MgCu2-type BaPd2, Au-for-Pd substitution (AuPd), 1 out of 16 by LDA (remark: doubtful) => density of states within about 0.4 eV of the Fermi level 0.353 states/eV per atom
tetrataenite (NiFe) by PBE => density of states within about 0.4 eV of the Fermi level 0.769 states/eV per atom, spin polarisation near the Fermi level -30.34 %, largest spin moment on one atom 2.554 μB [observed: NiFe (alloy, Fm-3m): ordered moment 2.6 μB (for Fe, neutron diffuse scattering)]
HfMoSi in Pnma by PBE => density of states within about 0.4 eV of the Fermi level 0.426 states/eV per atom
trigonal HfWCN in #156, neutral H interstitial (H_{i}), supercell of 36 atoms by LAK => density of states within about 0.4 eV of the Fermi level 0.324 states/eV per atom
PtNi3Ge2Si2 in Amm2, Zn substituting for Ni (10-fold site), 1 in 12 by r²SCAN => density of states within about 0.4 eV of the Fermi level 0.347 states/eV per atom
tetragonal Pd2PtNi5 in #123 by vdW-DF-cx => density of states within about 0.4 eV of the Fermi level 1.521 states/eV per atom, spin polarisation near the Fermi level -53.22 %, largest spin moment on one atom 0.730 μB
monoclinic NbTe2 in C2/m by PBE => density of states within about 0.4 eV of the Fermi level 0.409 states/eV per atom
orthorhombic CoAuSi2 in #31 by TPSS (remark: doubtful: the average over energy may be far from the value at the Fermi level itself, and can even change the other way) => density of states within about 0.4 eV of the Fermi level 0.355 states/eV per atom
V2W2MoC3N2 in Cm, S substituting for C (next to 2 Mo, 1 V and 3 W), 11.1% S by r²SCAN => density of states within about 0.4 eV of the Fermi level 0.187 states/eV per atom
tetragonal Ti4Nb3Al9 in #123 by r²SCAN+rVV10 => density of states within about 0.4 eV of the Fermi level 0.577 states/eV per atom
cubic Y3InP4 in #221, neutral Y antisite on the In site (YIn), supercell of 32 atoms by r²SCAN => density of states within about 0.4 eV of the Fermi level 0.101 states/eV per atom
orthorhombic PbSiGe2 in #31, neutral Pb-site vacancy (VPb), supercell of 32 atoms by r²SCAN => density of states within about 0.4 eV of the Fermi level 0.238 states/eV per atom
IrPt3Si4 in Pm, Ga substituting for Pt (site 2 of 3), 16.7% Ga by PBE => density of states within about 0.4 eV of the Fermi level 0.261 states/eV per atom
trigonal Be2YNbSiGe in #156 by PBE => density of states within about 0.4 eV of the Fermi level 0.246 states/eV per atom
hexagonal Mn3Co3AsSb2 in #189 by PBE => density of states within about 0.4 eV of the Fermi level 0.784 states/eV per atom, spin polarisation near the Fermi level -47.68 %, largest spin moment on one atom 3.029 μB
tetragonal W2Ga5 in #127 by PBE => density of states within about 0.4 eV of the Fermi level 0.419 states/eV per atom
rhombohedral CoNi3Si8 in #166 by TPSS => density of states within about 0.4 eV of the Fermi level 0.225 states/eV per atom
Cu3AsSe4 in I-42m, Si substituting for As, 1 in 4 by PBEsol => density of states within about 0.4 eV of the Fermi level 0.451 states/eV per atom
trigonal In3NPAs in #156, neutral N-site vacancy (VN), supercell of 24 atoms by LDA => density of states within about 0.4 eV of the Fermi level 0.203 states/eV per atom
hexagonal Sc3NTe3 in #189, S-for-N substitution (SN), 1 out of 4 by PBEsol => density of states within about 0.4 eV of the Fermi level 0.266 states/eV per atom
orthorhombic Ta2CN in #44 by PBEsol => density of states within about 0.4 eV of the Fermi level 0.485 states/eV per atom, energy of mixing from TaC and TaN in the P-6m2 structure -37.81 meV/atom
tetragonal CaBe2Ge2 in #129 by optB88-vdW => density of states within about 0.4 eV of the Fermi level 0.144 states/eV per atom
Cu7Zn in P2/m by PBEsol => density of states within about 0.4 eV of the Fermi level 0.308 states/eV per atom
TaPtSe4 in P-3m1, Fe substituting for Pt, 1 in 4 by rev-vdW-DF2 => density of states within about 0.4 eV of the Fermi level 0.492 states/eV per atom, spin polarisation near the Fermi level -19.82 %, net spin moment of the cell 1.538 μB, largest spin moment on one atom 1.413 μB